DFT results

According to OFR2, ScRh3 (P63/mmc) has a volume of 14.7 Å³ per atom. Experiment gives ScRh3 (Pm-3m) a volume of 14.81 Å³/atom (diffraction).
At the PET-OMat-S (machine-learned potential) level, K3SH (Pm-3m) shows a volume of 26.5 Å³ per atom.
According to r2SCAN, manganese iron silicide (MnFeSi4) (P4/mmm) has a density of states within about 0.4 eV of the Fermi level of 0.371 states/eV per atom, a spin polarisation near the Fermi level of -14.96 % and a largest spin moment on one atom of 0.760 μB.
At the MACE-MPA-0 (machine-learned potential) level, TiZrTa2N4 (Pmm2) shows a bulk modulus of 285 GPa.
At the PBEsol level, nickel tin nitride (Ni3SnN) (Pm-3m) (+3% biaxial strain in the (111) plane) shows a volume of 11.6 Å³ per atom.
At the r2SCAN+D3(BJ)-ATM level, Li3Ti3Ir3Sn2Si (Imm2) shows a volume of 14.6 Å³ per atom.
At the HSE06 level, the La-Ir-Al compound LaIrAl3 (I4mm) shows a bulk modulus of 94 GPa.
According to r2SCAN, the V-Cu compound V3Cu (Cmmm) has a density of states within about 0.2 eV of the Fermi level of 0.883 states/eV per atom and a mean Fermi velocity of 3.413 10⁵ m/s.
At the PBE0 level, indium aluminum arsenide (In5AlAs6) (R3) shows a calculated smallest direct gap of 1.362 eV.
According to HSE12s, ZrSnNi4 (F-43m) (at 2.5 GPa) (remark: without LO-TO splitting) has a highest zone-center phonon of 356 cm⁻¹.
According to PBEsol, MgZn3O4 (Cmmm) (-1.6% uniaxial strain along [100]) has a lowest optical phonon at the zone centre (negative if imaginary) of 137.5 cm⁻¹, a mean lattice thermal conductivity at 300 K of 9.312 W/(m K) and a mean lattice thermal conductivity at 300 K with a single isotope of each element of 9.415 W/(m K).
According to PBEsol, SrNiGe3 (I4mm) has a lowest optical phonon at the zone centre (negative if imaginary) of 110.8 cm⁻¹, a resistivity from phonons at 300 K (in the basal plane) of 15.76 μΩ cm, a resistivity from phonons at 300 K (along c) of 24.83 μΩ cm, an electron-phonon coupling constant λ of 0.359 and an electrons' mean free path at 300 K of 9.184 nm.
At the PET-OMat-S (machine-learned potential) level, tantalum titanium silicide (TaTi3Si4) (Pmm2) shows a formation energy of -0.44 eV per atom.
At the r2SCAN level, zinc-blende SnGe (at 0.5 GPa) shows a calculated band gap of 0.00 eV.
At the PET-OMat-S (machine-learned potential) level, RbInGeBr6 (P312) shows a bulk modulus of 11 GPa.
At the HSE06 level, GaB4As3PSb (P1) (remark: doubtful: it includes the strain energy of another functional's geometry) shows an energy of mixing from GaB4P4Sb and GaB4As4Sb in the I-4 structure of 2.036 meV/atom.